Hf$_{0.5}$Sc$_{0.5}$Ru in Pm-3m, no. 221, random solid solution by r²SCAN → mean atomic volume 16.5 A^3/atom
Zr$_{0.5}$Y$_{0.5}$B$_{2}$ in P6/mmm, no. 191, random solid solution by r²SCAN → mean atomic volume 11.2 A^3/atom
Pd$_{20}$Ba$_{3}$O$_{40}$ in Cm, no. 8 by r²SCAN → mean atomic volume 12.4 A^3/atom
In$_{0.5}$Fe$_{1.5}$O$_{3}$ in R-3c, no. 167, random solid solution by r2SCAN+U → mean atomic volume 10.8 A^3/atom
InBr3 in R-3 by r2SCAN+rVV10 → mean atomic volume 30.8 A^3/atom; vs observed: InBr3 (C2/m): volume = 30.33 Å³/atom (diffraction)
Ba$_{0.75}$Ca$_{0.25}$F$_{2}$ in Pnma, no. 62, random solid solution by r²SCAN → mean atomic volume 16.7 A^3/atom
Ni$_{0.25}$Zn$_{0.75}$Cr$_{2}$O$_{4}$ in Fd-3m, no. 227, random solid solution by r2SCAN+U → mean atomic volume 10.3 A^3/atom
TiSe$_{5}$ in Cmcm, no. 63 by r2SCAN+rVV10 → mean atomic volume 24.4 A^3/atom
V3O5 in P-1 by r2SCAN+U → mean atomic volume 10.3 A^3/atom; vs observed: V3O5 (C2/c): volume = 10.17 Å³/atom (diffraction)
VSnI$_{4}$ in C2/m, no. 12 by r2SCAN+U+rVV10 → mean atomic volume 37.0 A^3/atom
Sr2CaMoO6 in P21/c by r²SCAN → mean atomic volume 13.8 A^3/atom; vs observed: volume = 13.79 Å³/atom (diffraction)
ZnSn0.75Si0.25P2 in I-42d, random alloy by r²SCAN → mean atomic volume 21.6 A^3/atom